crystal, symmetry, case, functional, remark, result, experiment
AgAlSe2O8, C2/m, at 6 gigapascals, r2SCAN meta-GGA, doubtful, mh* (harmonic average over directions) 2.145 mₑ, -
LiBSe2, I-42d, -1% uniaxial deformation along [001], DFT-LDA, -, mh* (harmonic average over directions) 0.355 mₑ; median optical transition energy 5.804 eV; energy relative to the unstrained structure 0.180 meV atom⁻¹; uniaxial stress (tension positive) -0.309 GPa, -
C3H12AlN, R3m, in the C3H12GaN lattice, SCAN+rVV10, doubtful, mh* (harmonic average over directions) 3.120 mₑ, -
PbTiAs2O8, P-3, -, TASK, -, mh* (harmonic average over directions) 2.784 mₑ; median optical transition energy 7.998 eV, -
Mg3Y2LuN3O3, C2/m, -, r2SCAN meta-GGA, doubtful, mh* (harmonic average over directions) 0.346 mₑ, -
Sb2O3 (antimony(III) oxide), P6_3mc, at 12 gigapascals, MS-B86bl, -, mh* (harmonic average over directions) 0.705 mₑ, -
WSe2, P-6m2, at 4 GPa, r2SCAN meta-GGA, -, mh* (harmonic average over directions) 1.026 mₑ, "WSe2 (1H monolayer, P63/mmc): hole mass = 0.42 m_e (monolayer, doped, scanning SET compressibility)"
dolomite-type MgCdC2O6, -, -4.5% axial strain along [11-20] at fixed cross-section, GGA-PBEsol, doubtful, mh* (harmonic average over directions) 2.305 mₑ, -
C6H8Al2O4, P-1, -, HSE06+D3(BJ), doubtful, mh* (harmonic average over directions) 1.153 mₑ, -
CdGeO3 (cadmium metagermanate), R-3c, in the ZnGeO3 lattice, TM, -, mh* (harmonic average over directions) 1.667 mₑ, -
AgBC4N4 (silver tetracyanoborate), P-43m, -, vdW-DF-cx, doubtful, mh* (harmonic average over directions) 3.760 mₑ, -
NaInSnTe4, I-4, -, r2SCAN meta-GGA, -, mh* (harmonic average over directions) 1.030 mₑ, -
Al4Si3GeO14, R-3m, -, r2SCAN meta-GGA, -, mh* (harmonic average over directions) 1.205 mₑ; median optical transition energy 12.83 eV, -
K4InBrCl4, Cm, "+2.4% equibiaxial strain in (001), other strain components zero", r2SCAN meta-GGA, -, mh* (harmonic average over directions) 1.083 mₑ; energy relative to the unstrained structure 4.247 meV atom⁻¹; average in-plane stress (tensile positive) 0.957 GPa, -
ordered ZnS0.6Se0.4, Cm, -, GGA-PBEsol, -, mh* (harmonic average over directions) 0.315 mₑ, -
C10H2I2O2S2, P2_1/c, at 6 gigapascals, MS-PBEl, -, mh* (harmonic average over directions) 2.142 mₑ, -